{"compound": "Al2Ti3Y3C2", "space_group": "P4mm, no. 99", "system": "+3% isotropic strain within the (100) plane", "method": "DFT-PBE", "volume [Å³ per atom]": 20}
{"compound": "Cu3YBa2O8", "space_group": "P4/mmm, no. 123", "method": "DFT-r2SCAN", "volume [Å³ per atom]": 12}
{"compound": "Sn2CuAu", "space_group": "Pnnm, no. 58", "method": "DFT (LDA)", "volume [Å³ per atom]": 20}
{"compound": "TaVN2", "space_group": "Imm2", "system": "-4.5% uniaxial strain along [010]", "method": "DFT-PBEsol", "volume [Å³ per atom]": 9}
{"compound": "MgZnTe2", "space_group": "P3m1", "method": "DFT-PBE", "volume [Å³ per atom]": 32}
{"compound": "FeSi", "space_group": "P63/mmc", "system": "started as wurtzite", "method": "DFT-PBE", "remark": "doubtful", "volume [Å³ per atom]": 16}
{"compound": "Pd2SrAs2", "space_group": "I4/mmm, no. 139", "method": "DFT-r2SCAN", "volume [Å³ per atom]": 20}
{"compound": "Sn2CoAu", "space_group": "P3m1, no. 156", "system": "+0.5% isotropic strain within the (0001) plane", "method": "DFT-r2SCAN", "volume [Å³ per atom]": 20}
{"compound": "BaNi2GeSn", "space_group": "I4mm, no. 107", "system": "uniaxially strained by +2% along [110]", "method": "DFT-PBE", "volume [Å³ per atom]": 22}
{"compound": "ZnNi2TiSr", "space_group": "Amm2, no. 38", "system": "+1% isotropic strain within the (001) plane", "method": "PET-OMat-S (machine-learned potential)", "volume [Å³ per atom]": 19}
{"compound": "Mg4As2S", "space_group": "P-6m2, no. 187", "method": "revPBE+D3(BJ)", "volume [Å³ per atom]": 26}
{"compound": "2H-Si0.5Ge0.5", "system": "+1.2% isotropic strain within the (0001) plane", "method": "DFT-r2SCAN", "volume [Å³ per atom]": 22}
{"compound": "PdPtSi", "space_group": "F-43m, no. 216", "system": "uniaxially strained by -1.5% along [001]", "method": "rev-vdW-DF2", "volume [Å³ per atom]": 16}
{"compound": "ordered Mg0.4Hg0.6Se0.2Te0.8", "space_group": "Imm2, no. 44", "method": "PET-MAD-S 1.6 (machine-learned potential)", "volume [Å³ per atom]": 34}
{"compound": "AlGa2ScO6", "space_group": "Cm, no. 8", "method": "SevenNet-l3i5 (machine-learned potential)", "volume [Å³ per atom]": 11}
{"compound": "Ge2BiSb3Te8", "space_group": "R3m, no. 160", "system": "-1.5% isotropic strain within the (0001) plane", "method": "optB88-vdW", "volume [Å³ per atom]": 33}
{"compound": "HfTi2PbO6", "space_group": "R32, no. 155", "method": "DFT-PBE", "volume [Å³ per atom]": 12}
{"compound": "ordered In0.75Ga0.25Te", "space_group": "P3m1, no. 156", "system": "+1% isotropic strain within the (0001) plane", "method": "DFT (LDA)", "volume [Å³ per atom]": 34}
{"compound": "Ge9Si", "space_group": "R3m", "system": "-2.4% biaxial strain in the (0001) plane", "method": "DFT (LDA)", "volume [Å³ per atom]": 21}
{"compound": "β-indium monoselenide", "space_group": "P63/mmc, no. 194", "system": "-1.5% isotropic strain within the (0001) plane", "method": "PBE+D3(BJ)", "volume [Å³ per atom]": 29}
{"compound": "FeCo2Sn3", "space_group": "Cmmm", "system": "+0.5% uniaxial strain along [100]", "method": "PET-OMat-S (machine-learned potential)", "volume [Å³ per atom]": 18}
{"compound": "AlGa2In3P6", "space_group": "Cm, no. 8", "system": "+2.25% isotropic strain within the (001) plane", "method": "PET-OMAD-S (machine-learned potential)", "volume [Å³ per atom]": 23}
{"compound": "rubidium (Rb)", "space_group": "Im-3m, no. 229", "method": "vdW-DF", "volume [Å³ per atom]": 75, "expt.": "volume 88.23 Å³/atom (77 K, diffraction)"}
{"compound": "Sn9Si7", "space_group": "Cmm2", "system": "-1.6% biaxial strain in the (001) plane", "method": "DFT-PBEsol", "volume [Å³ per atom]": 27}
{"compound": "Al2LuYO6", "space_group": "P-3m1, no. 164", "method": "MACE-MPA-0+D3(BJ) (machine-learned potential)", "volume [Å³ per atom]": 12}
{"compound": "Pt3Cd3Ga2", "space_group": "Pmm2", "method": "PET-OMat-S (machine-learned potential)", "volume [Å³ per atom]": 18}
{"compound": "YSc", "space_group": "P-6m2", "system": "+2.4% biaxial strain in the (0001) plane", "method": "SCAN", "volume [Å³ per atom]": 30}
{"compound": "Ti3TaSi4", "space_group": "Pmmm, no. 47", "method": "PET-OMAD-S (machine-learned potential)", "volume [Å³ per atom]": 15}
{"compound": "SnPb4Te5", "space_group": "I4/mmm, no. 139", "method": "PET-MAD-S 1.6 (machine-learned potential)", "volume [Å³ per atom]": 35}
{"compound": "AlB5N6", "space_group": "P-6m2", "method": "PBE+D3(BJ)", "volume [Å³ per atom]": 10}
{"compound": "ordered Ba0.5Sr0.5TiO3", "space_group": "Fm-3m, no. 225", "method": "PET-MAD-S 1.6 (machine-learned potential)", "volume [Å³ per atom]": 12}
{"compound": "anatase-type tin dioxide", "method": "DFT-PBEsol", "volume [Å³ per atom]": 14, "expt.": "SnO2 (P42/mnm): volume 11.91 Å³/atom (diffraction)"}